Calculated properties

Compound  Space group  Functional  Remark  Result  observed
fcc Ti  -  DFT (PBE)  -  elastic constant C44 58.99 GPa  -
InPbS2  P4/mmm  MACE-MPA-0 (machine-learned potential)  -  elastic constant C44 13.06 GPa; Poisson's ratio (Voigt–Reuss–Hill average) 0.331; longitudinal sound speed in the polycrystalline material 3.586 km/s; transverse acoustic velocity v_T in polycrystalline form 1.804 km/s; elastic Debye temperature θ_D 205.5 K  -
BaSnS3  P63/mmc  revPBE  -  elastic constant C44 -200.3 GPa  -
Ga3As2Bi  I-4m2  PET-OMAD-S+D3(BJ) (machine-learned potential)  -  elastic constant C44 36.39 GPa; Poisson's ratio (Voigt–Reuss–Hill average) 0.290; longitudinal sound speed in the polycrystalline material 3.852 km/s; transverse acoustic velocity v_T in polycrystalline form 2.094 km/s; elastic Debye temperature θ_D 239.2 K  -
Tl₂TiF₆  P3̄m1  PET-MAD-S 1.6 (machine-learned potential)  -  elastic constant C44 14.40 GPa; Poisson's ratio (Voigt–Reuss–Hill average) 0.316; longitudinal sound speed in the polycrystalline material 2.874 km/s; transverse acoustic velocity v_T in polycrystalline form 1.490 km/s; elastic Debye temperature θ_D 196.8 K  -
ZrHfInC  P-6m2  PET-OMat-S (machine-learned potential)  -  elastic constant C44 66.04 GPa; Poisson's ratio (Voigt–Reuss–Hill average) 0.225; longitudinal sound speed in the polycrystalline material 4.940 km/s; transverse acoustic velocity v_T in polycrystalline form 2.944 km/s; elastic Debye temperature θ_D 369.3 K  -
vacancy-ordered double perovskite Cs₂MoCl₆  -  DFT-LDA  -  elastic constant C44 12.30 GPa; highest spin moment of any atom 1.773 μ_B; Poisson's ratio (Voigt–Reuss–Hill average) 0.304; longitudinal sound speed in the polycrystalline material 2.890 km/s; transverse acoustic velocity v_T in polycrystalline form 1.533 km/s; elastic Debye temperature θ_D 170.3 K  -
Rb₂SnF₆  P3̄m1  CHGNet 0.3.0 (machine-learned potential)  -  elastic constant C44 7.90 GPa; Poisson's ratio (Voigt–Reuss–Hill average) 0.306; longitudinal sound speed in the polycrystalline material 2.721 km/s; transverse acoustic velocity v_T in polycrystalline form 1.439 km/s; elastic Debye temperature θ_D 181.0 K  -
Cd₄Hg₂SSe₅  P3m1  DFT (PBE)  doubtful  elastic constant C44 11.65 GPa; Poisson's ratio (Voigt–Reuss–Hill average) 0.367; longitudinal sound speed in the polycrystalline material 3.232 km/s; transverse acoustic velocity v_T in polycrystalline form 1.481 km/s; elastic Debye temperature θ_D 161.1 K  -
Rh  -  DFT (PBEsol)  -  elastic constant C44 214.8 GPa; Poisson's ratio (Voigt–Reuss–Hill average) 0.252; longitudinal sound speed in the polycrystalline material 6.501 km/s; transverse acoustic velocity v_T in polycrystalline form 3.744 km/s; elastic Debye temperature θ_D 519.5 K  C44 184 GPa (fcc, 300 K), Poisson's ratio 0.26 (polycrystal, 295 K), longitudinal speed of sound 6190 m/s (fcc, 293 K), transverse speed of sound 3470 m/s, Debye temperature 480 K (0 K)
Mn2CuCoGe2  P-6m2  MACE-MPA-0 (machine-learned potential)  -  elastic constant C44 40.33 GPa; Poisson's ratio (Voigt–Reuss–Hill average) 0.302; longitudinal sound speed in the polycrystalline material 4.910 km/s; transverse acoustic velocity v_T in polycrystalline form 2.615 km/s; elastic Debye temperature θ_D 368.0 K  -
W  -  r2SCAN meta-GGA  -  elastic constant C44 152.7 GPa; Poisson's ratio (Voigt–Reuss–Hill average) 0.285; longitudinal sound speed in the polycrystalline material 5.292 km/s; transverse acoustic velocity v_T in polycrystalline form 2.901 km/s; elastic Debye temperature θ_D 382.5 K  C44 151.4 GPa (cubic, single crystal, 293 K), Poisson's ratio 0.28 (bcc), longitudinal speed of sound 5.22 km/s (ultrasonic), transverse speed of sound 2870 m/s, or 2.87 km/s (bcc), Debye temperature 400 K (bcc)
AgCrSSe  R3m  MACE-MPA-0 (machine-learned potential)  -  elastic constant C44 17.57 GPa  -
Hg2SSe  P3m1  DFT (PBE)  doubtful  elastic constant C44 11.97 GPa; Poisson's ratio (Voigt–Reuss–Hill average) 0.362; longitudinal sound speed in the polycrystalline material 2.947 km/s; transverse acoustic velocity v_T in polycrystalline form 1.369 km/s; elastic Debye temperature θ_D 149.5 K  -
Ba2PbSnO6  P4/mmm  DFT (PBE)  -  elastic constant C44 67.62 GPa  -
Ba₂MgS₃  P6̄  SevenNet-0 (machine-learned potential)  -  elastic constant C44 10.30 GPa; Poisson's ratio (Voigt–Reuss–Hill average) 0.303; longitudinal sound speed in the polycrystalline material 4.203 km/s; transverse acoustic velocity v_T in polycrystalline form 2.235 km/s; elastic Debye temperature θ_D 219.4 K  -
Ag₂TaNbO₆  R3  MACE-MPA-0 (machine-learned potential)  -  elastic constant C44 29.66 GPa; Poisson's ratio (Voigt–Reuss–Hill average) 0.357; longitudinal sound speed in the polycrystalline material 4.787 km/s; transverse acoustic velocity v_T in polycrystalline form 2.260 km/s; elastic Debye temperature θ_D 324.6 K  -
YGaN₂  P4/mmm  PET-MAD-S 1.6 (machine-learned potential)  -  elastic constant C44 113.7 GPa; Poisson's ratio (Voigt–Reuss–Hill average) 0.227; longitudinal sound speed in the polycrystalline material 7.397 km/s; transverse acoustic velocity v_T in polycrystalline form 4.397 km/s; elastic Debye temperature θ_D 623.8 K  -
SrBa2F6  P-3m1  SevenNet-l3i5 (machine-learned potential)  -  elastic constant C44 27.73 GPa; Poisson's ratio (Voigt–Reuss–Hill average) 0.311; longitudinal sound speed in the polycrystalline material 4.567 km/s; transverse acoustic velocity v_T in polycrystalline form 2.392 km/s; elastic Debye temperature θ_D 296.8 K  -
Ba2NI  R-3m  SevenNet-0 (machine-learned potential)  -  elastic constant C44 16.31 GPa; Poisson's ratio (Voigt–Reuss–Hill average) 0.325; longitudinal sound speed in the polycrystalline material 3.232 km/s; transverse acoustic velocity v_T in polycrystalline form 1.645 km/s; elastic Debye temperature θ_D 172.1 K  -
FeCoPd  P3m1  EAM (force field)  -  elastic constant C44 46.97 GPa; Poisson's ratio (Voigt–Reuss–Hill average) 0.356; longitudinal sound speed in the polycrystalline material 4.942 km/s; transverse acoustic velocity v_T in polycrystalline form 2.339 km/s; elastic Debye temperature θ_D 335.9 K  -
TaWCr₂N₂  P4mm  PET-OMat-S (machine-learned potential)  -  elastic constant C44 110.4 GPa; Poisson's ratio (Voigt–Reuss–Hill average) 0.293; longitudinal sound speed in the polycrystalline material 6.331 km/s; transverse acoustic velocity v_T in polycrystalline form 3.428 km/s; elastic Debye temperature θ_D 512.0 K  -
Cu3In2GaO6  P-3m1  MACE-MPA-0 (machine-learned potential)  -  elastic constant C44 23.13 GPa; Poisson's ratio (Voigt–Reuss–Hill average) 0.354; longitudinal sound speed in the polycrystalline material 5.388 km/s; transverse acoustic velocity v_T in polycrystalline form 2.560 km/s; elastic Debye temperature θ_D 360.9 K  -
Cd₂SnGeO₆  R3  MACE-MPA-0 (machine-learned potential)  -  elastic constant C44 70.18 GPa  -